DFT results

Cu₂BiScSe₄ (space group Amm2) was studied in DFT-PBEsol, where its cell volume per atom equals 24 A^3/atom.
InAl₂N₂Sb (space group Cm) was studied in r2SCAN+SOC, where its E_f equals -0.5 eV atom⁻¹.
Cu₂CdGeTe₄ (space group I-42m) (+2.4% biaxial strain in the (001) plane, other dimensions held) was studied in hybrid DFT (HSE06), where its computed lowest direct bandgap equals 0.591 eV, its energy relative to the unstrained structure equals 10.52 meV/atom and its avg. in-plane stress (+ = tension) equals 2.339 GPa.
Within LAK, MgSc₄Co₅ (space group P4/mmm) (remark: doubtful: it includes the strain energy of another functional's geometry) is found to have an E_f of 0.0 eV atom⁻¹.
Within SevenNet-l3i5 (machine-learned potential), InScN₂ (space group P-3m1) (P-3m1 order with 25% unlike pairs) is found to have an E_f of -0.8 eV atom⁻¹.
BiSb₅S₂Te₇ (space group Cm) was studied in rVV10 (remark: without LO-TO splitting), where its highest Γ-point phonon frequency equals 226 1/cm.
Within DFT-PBEsol, V₂Se₃ (space group R-3c) is found to have a cell volume per atom of 18 A^3/atom.
Within AM05, Au₃Mg (space group I4/mmm) (+2% uniaxial strain along [001], other dimensions held) is found to have a density of states within about 0.2 eV of the Fermi energy of 0.304 states/eV per atom and an avg. Fermi velocity vF of 11.34 10⁵ m/s.
ZnGaNO (space group Pca2₁) was studied in DSH, where its computed bandgap energy equals 3.1 eV.
In experiments on unstrained Ag3PS4 (Pmn21), the volume is 21.32 Å³/atom (diffraction). Ag3PS4 (space group I-42m) (-3% biaxial strain in the (001) plane) was studied in DFT (r2SCAN), where its cell volume per atom equals 21 A^3/atom.
In the lab, unstrained SnS (Pnma) shows a volume of 24.54 Å³/atom (diffraction). tin monosulfide (space group P2₁/m) (-2% biaxial strain in the (001) plane) was studied in r2SCAN+rVV10, where its cell volume per atom equals 24 A^3/atom.
Cu₂VGaO₄ (space group P-6m2) was studied in DFT-PBEsol, where its net magnetization equals 0.2 μB per atom.
Within r2SCAN+D3(BJ), BiInTe₃ (space group R3m) is found to have an electron band mass of 0.19 m_e.
SrCaIrGaO6 (space group Cm) (-2% uniaxial strain along [001]) was studied in DFT-PBEsol, where its computed bandgap energy equals 0.0 eV.
Within DFT-PBEsol, Ca₃In₄O₉ (space group R32) is found to have a cell volume per atom of 14 A^3/atom.
wolframite-type indium vanadate (+1.6% biaxial strain in the (001) plane) was studied in DFT (r2SCAN), where its longest O bond length in the first coordination shell equals 2.347 Å and its out-of-plane strain ε⊥ for the (001) orientation equals -1.342 %.